Ba2ZrPoO6 (R-3)
functional: r²SCAN
hole effective mass in the heaviest direction: 0.59 mₑ
energy separation to the next band at the valence band maximum: 1.91 eV
closest approach in energy of the next band to the lowest conduction band in the vicinity of the CBM: 0.31 eV
smallest energy separation to the next band among states near the valence band maximum: 1.60 eV

Y3GaO6 (Cmc21)
functional: r²SCAN
hole effective mass in the heaviest direction: 15.61 mₑ
energy separation to the next band at the valence band maximum: 0.20 eV
closest approach in energy of the next band to the lowest conduction band in the vicinity of the CBM: 0.85 eV
smallest energy separation to the next band among states near the valence band maximum: 0.10 eV
magnitude of the exchange splitting of the conduction band edge: 0.00 eV
magnitude of the exchange splitting of the valence band edge: 0.00 eV

RbFeSeS (Immm)
functional: r²SCAN+rVV10
hole effective mass in the heaviest direction: 5.72 mₑ
energy separation to the next band at the valence band maximum: 0.47 eV
closest approach in energy of the next band to the lowest conduction band in the vicinity of the CBM: 0.00 eV
smallest energy separation to the next band among states near the valence band maximum: 0.34 eV

chalcopyrite manganese germanium diarsenide
functional: r²SCAN
hole effective mass in the heaviest direction: 1.49 mₑ
energy separation to the next band at the valence band maximum: 0.00 eV
closest approach in energy of the next band to the lowest conduction band in the vicinity of the CBM: 0.06 eV
smallest energy separation to the next band among states near the valence band maximum: 0.00 eV

trigonal cesium bismuth bromide
functional: r²SCAN+rVV10
hole effective mass in the heaviest direction: 2.40 mₑ
energy separation to the next band at the valence band maximum: 0.71 eV
closest approach in energy of the next band to the lowest conduction band in the vicinity of the CBM: 0.46 eV
smallest energy separation to the next band among states near the valence band maximum: 0.52 eV
m*_max (electrons and holes, all directions): 2.40 mₑ
heavier of the conduction- and valence-band DOS masses: 3.32 mₑ

BaTeO3 (P-1)
functional: r²SCAN
hole effective mass in the heaviest direction: 28.88 mₑ
energy separation to the next band at the valence band maximum: 0.12 eV
closest approach in energy of the next band to the lowest conduction band in the vicinity of the CBM: 0.24 eV
smallest energy separation to the next band among states near the valence band maximum: 0.00 eV
magnitude of the exchange splitting of the conduction band edge: 0.00 eV
magnitude of the exchange splitting of the valence band edge: 0.00 eV

MgAl2Te4 (R-3m)
functional: r²SCAN
remark: or more
hole effective mass in the heaviest direction: 50 mₑ

2H-tungsten diselenide
functional: r²SCAN
hole effective mass in the heaviest direction: 1.01 mₑ
energy separation to the next band at the valence band maximum: 1.07 eV
closest approach in energy of the next band to the lowest conduction band in the vicinity of the CBM: 0.65 eV
smallest energy separation to the next band among states near the valence band maximum: 0.37 eV
r²SCAN mean in-plane hole mass: 0.77 mₑ
expt.: WSe2 (single layer, P63/mmc): hole mass = 0.54 m_e (monolayer, film, ARPES)

Mg2AsI (R-3m)
functional: r²SCAN+rVV10
hole effective mass in the heaviest direction: 2.01 mₑ
energy separation to the next band at the valence band maximum: 0.00 eV
limited DOS effective mass of electrons: 1.94 mₑ

Sr2ThMn2As4 (R-3m)
functional: r²SCAN
hole effective mass in the heaviest direction: 16.3 mₑ
energy separation to the next band at the valence band maximum: 0.00 eV
closest approach in energy of the next band to the lowest conduction band in the vicinity of the CBM: 0.51 eV
smallest energy separation to the next band among states near the valence band maximum: 0.00 eV

α-lithium nitridoborate
functional: a calculation of effective masses (r²SCAN on HSE06's structure, without spin-orbit coupling)
remark: or more
hole effective mass in the heaviest direction: 50 mₑ

orthorhombic magnesium silicon nitride (Pna21)
functional: r²SCAN
hole effective mass in the heaviest direction: 3.16 mₑ
energy separation to the next band at the valence band maximum: 0.00 eV
closest approach in energy of the next band to the lowest conduction band in the vicinity of the CBM: 1.09 eV
smallest energy separation to the next band among states near the valence band maximum: 0.00 eV

CsInTe2 (I-4m2)
functional: r²SCAN+rVV10
hole effective mass in the heaviest direction: 17.15 mₑ
energy separation to the next band at the valence band maximum: 1.02 eV
closest approach in energy of the next band to the lowest conduction band in the vicinity of the CBM: 1.22 eV
smallest energy separation to the next band among states near the valence band maximum: 0.00 eV

NiAs-type barium monoxide
functional: r²SCAN
hole effective mass in the heaviest direction: 1.80 mₑ
energy separation to the next band at the valence band maximum: 0.92 eV
closest approach in energy of the next band to the lowest conduction band in the vicinity of the CBM: 2.28 eV
smallest energy separation to the next band among states near the valence band maximum: 0.00 eV
average effective mass of the heavier carrier: 1.22 mₑ
electron–hole mass asymmetry (larger mean mass divided by smaller): 2.09

HgPSe2S (P-1)
functional: r²SCAN
hole effective mass in the heaviest direction: 2.07 mₑ
energy separation to the next band at the valence band maximum: 0.46 eV
closest approach in energy of the next band to the lowest conduction band in the vicinity of the CBM: 0.54 eV
smallest energy separation to the next band among states near the valence band maximum: 0.10 eV
smallest hole effective mass mh* parallel to the layers from r2SCAN: 0.55 mₑ
r2SCAN in-plane hole effective mass anisotropy ratio (max/min): 2.9

cation-ordered orthorhombic zinc titanium nitride
functional: r²SCAN
hole effective mass in the heaviest direction: 9.06 mₑ
energy separation to the next band at the valence band maximum: 0.08 eV
closest approach in energy of the next band to the lowest conduction band in the vicinity of the CBM: 0.17 eV
smallest energy separation to the next band among states near the valence band maximum: 0.00 eV
average effective mass of the heavier carrier: 1.66 mₑ
electron–hole mass asymmetry (larger mean mass divided by smaller): 1.47

Sr3SnS4 (Cmc21)
functional: r²SCAN
hole effective mass in the heaviest direction: 0.24 mₑ
energy separation to the next band at the valence band maximum: 0.71 eV
closest approach in energy of the next band to the lowest conduction band in the vicinity of the CBM: 0.00 eV
smallest energy separation to the next band among states near the valence band maximum: 0.59 eV
m*_max (electrons and holes, all directions): 0.53 mₑ

SnOBr2 (Immm)
functional: r²SCAN+rVV10
hole effective mass in the heaviest direction: 3.008 mₑ
energy separation to the next band at the valence band maximum: 0.68 eV
average in-plane electron effective mass: 0.25 mₑ

orthorhombic tin(II) selenide (Pnma)
functional: r²SCAN+rVV10
hole effective mass in the heaviest direction: 0.72 mₑ
energy separation to the next band at the valence band maximum: 0.66 eV
closest approach in energy of the next band to the lowest conduction band in the vicinity of the CBM: 0.00 eV
smallest energy separation to the next band among states near the valence band maximum: 0.41 eV
electron effective mass along the lightest in-plane direction: 0.12 mₑ
in-plane m*e,max/m*e,min: 1.6
expt.: hole mass = 0.15 m_e (orthorhombic, density-of-states)

SrSn3Se4 (R3m)
functional: r²SCAN+rVV10
hole effective mass in the heaviest direction: 0.11 mₑ
energy separation to the next band at the valence band maximum: 0.00 eV
closest approach in energy of the next band to the lowest conduction band in the vicinity of the CBM: 0.00 eV
smallest energy separation to the next band among states near the valence band maximum: 0.00 eV
m*_max (electrons and holes, all directions): 0.37 mₑ

Ag2Cd5In4Se12 (I222)
functional: r²SCAN+rVV10
hole effective mass in the heaviest direction: 1.36 mₑ
energy separation to the next band at the valence band maximum: 0.00 eV
closest approach in energy of the next band to the lowest conduction band in the vicinity of the CBM: 1.89 eV
smallest energy separation to the next band among states near the valence band maximum: 0.00 eV
magnitude of the exchange splitting of the conduction band edge: 0.00 eV
magnitude of the exchange splitting of the valence band edge: 0.00 eV

KCuMnS2 (I-4m2)
functional: r²SCAN
remark: or more
hole effective mass in the heaviest direction: 50 mₑ

LuAsOI (P-3m1)
functional: r²SCAN
hole effective mass in the heaviest direction: 3.13 mₑ
energy separation to the next band at the valence band maximum: 0.67 eV
closest approach in energy of the next band to the lowest conduction band in the vicinity of the CBM: 0.96 eV
smallest energy separation to the next band among states near the valence band maximum: 0.57 eV
r²SCAN mean in-plane hole mass: 3.13 mₑ

AuCrSe4 (P2/m)
functional: r²SCAN
hole effective mass in the heaviest direction: 0.82 mₑ
energy separation to the next band at the valence band maximum: 0.68 eV
closest approach in energy of the next band to the lowest conduction band in the vicinity of the CBM: 0.43 eV
smallest energy separation to the next band among states near the valence band maximum: 0.53 eV

InGaSe2 (R3m)
functional: r²SCAN+rVV10
hole effective mass in the heaviest direction: 1.71 mₑ
energy separation to the next band at the valence band maximum: 0.95 eV
closest approach in energy of the next band to the lowest conduction band in the vicinity of the CBM: 1.81 eV
smallest energy separation to the next band among states near the valence band maximum: 0.86 eV
average in-plane electron effective mass: 0.14 mₑ

BaCd2As2 (P-3m1)
functional: r²SCAN
hole effective mass in the heaviest direction: 1.02 mₑ
hole DOS mass: 0.45 mₑ
energy separation to the next band at the valence band maximum: 0.21 eV
smallest energy separation to the next band among states near the valence band maximum: 0.11 eV
e–h directional contrast: 59.4
average effective mass of the heavier carrier: 0.25 mₑ

cesium bromodiiodide (CsI2Br) (Pnma)
functional: r²SCAN+rVV10
hole effective mass in the heaviest direction: 11.73 mₑ
energy separation to the next band at the valence band maximum: 0.09 eV
closest approach in energy of the next band to the lowest conduction band in the vicinity of the CBM: 0.00 eV
smallest energy separation to the next band among states near the valence band maximum: 0.00 eV
average effective mass of the heavier carrier: 4.78 mₑ
electron–hole mass asymmetry (larger mean mass divided by smaller): 2.08

NaCaI3 (R3c)
functional: r²SCAN+rVV10
hole effective mass in the heaviest direction: 2.79 mₑ
energy separation to the next band at the valence band maximum: 0.06 eV
closest approach in energy of the next band to the lowest conduction band in the vicinity of the CBM: 0.12 eV
smallest energy separation to the next band among states near the valence band maximum: 0.00 eV
magnitude of the exchange splitting of the conduction band edge: 0.00 eV
magnitude of the exchange splitting of the valence band edge: 0.00 eV

montroydite (HgO) (Pnma)
functional: r²SCAN
hole effective mass in the heaviest direction: 6.19 mₑ
minimum same-k energy spacing between the topmost valence band and the next near the valence band maximum: 0.00 eV
closest approach in energy of the next band to the lowest conduction band in the vicinity of the CBM: 1.22 eV

CsInSe2 (I-42d)
functional: r²SCAN+rVV10
hole effective mass in the heaviest direction: 1.37 mₑ
energy separation to the next band at the valence band maximum: 0.65 eV
closest approach in energy of the next band to the lowest conduction band in the vicinity of the CBM: 1.60 eV
smallest energy separation to the next band among states near the valence band maximum: 0.55 eV

indium sulfide bromide (InSBr) (Pmmn)
functional: r²SCAN+rVV10
hole effective mass in the heaviest direction: 44.58 mₑ
energy separation to the next band at the valence band maximum: 0.42 eV
closest approach in energy of the next band to the lowest conduction band in the vicinity of the CBM: 0.00 eV
smallest energy separation to the next band among states near the valence band maximum: 0.35 eV
average in-plane electron effective mass: 0.44 mₑ

ScGaN2 (P3m1)
functional: r²SCAN+rVV10
hole effective mass in the heaviest direction: 1.54 mₑ
energy separation to the next band at the valence band maximum: 0.00 eV
closest approach in energy of the next band to the lowest conduction band in the vicinity of the CBM: 1.63 eV
smallest energy separation to the next band among states near the valence band maximum: 0.00 eV
limited DOS effective mass of electrons: 2.00 mₑ